Simulation summary

| compound | space group | case | method | remark | result | measured |
|---|---|---|---|---|---|---|
| Cs2SnBrI3 | Immm, orthorhombic | (100) face, 8.6 Å thick | r2SCAN | - | ionization energy 4.66 eV | - |
| Ca3Mg4La | P4/mmm, tetragonal | neutral Ca interstitial (Ca_i), relative to the pure elements, supercell of 32 atoms | r2SCAN | - | defect formation energy 2.10 eV | - |
| Hf2NiAg3 | P4mm | - | PBEsol | - | net moment 0.03 μB/atom | - |
| Hf3Te2 | I4/mmm, tetragonal | Ir replacing Hf (Ir_Hf) (10-fold site), sublattice concentration 1/15 | r²SCAN+rVV10 | doubtful | substitution energy 0.37 eV | - |
| SrSeO4 | I4_1/a, tetragonal | (001) face, 12.1 Å thick | rSCAN | - | electron affinity 3.13 eV | - |
| KPbF2Br | Cmcm, orthorhombic | - | vdW-DF-cx | - | calculated smallest direct gap 4.084 eV | - |
| ScPdZn4 | F-43m | neutral Zn vacancy, 24-atom cell | r2SCAN | - | mean outward shift of the defect site's first shell of neighbours -0.150 Å; largest shift of a host atom 0.182 Å | - |
| CdO | Fm-3m | (001) surface, 21.2 Å film | SOGGA | - | surface energy 0.70 J/m2 | CdO (Fm-3m): mean surface energy = 0.5 J/m² (rough surface enthalpy from heat of dissolution of powder, heat of solution calorimetry) |
| TiFeCoSn | F-43m | - | PBEsol | - | density of states within about 0.2 eV of the Fermi level 0.532 states/eV per atom; mean Fermi velocity 2.367 10⁵ m/s; spin polarisation near the Fermi level 88.57 %; shear modulus (Hill average) 75.66 GPa; Young's modulus (Hill average) 200.9 GPa; elastic constant C11 262.0 GPa | - |
| tetragonal Fe2B | I4/mcm, tetragonal | - | HSE06 | - | density of states within about 0.4 eV of the Fermi level 0.306 states/eV per atom; spin polarisation near the Fermi level -20.90 %; largest spin moment on one atom 2.938 μB | ordered moment = 1.9 μB (tetragonal CuAl2-type, for Fe) |
| HgZn3S4 | P3m1, trigonal | (11-20) face, 9.6 Å thick | LDA | - | calculated band gap 1.56 eV | - |
| TaRhCu3Ni | R3m, rhombohedral | - | PBEsol | - | bulk modulus 230 GPa | - |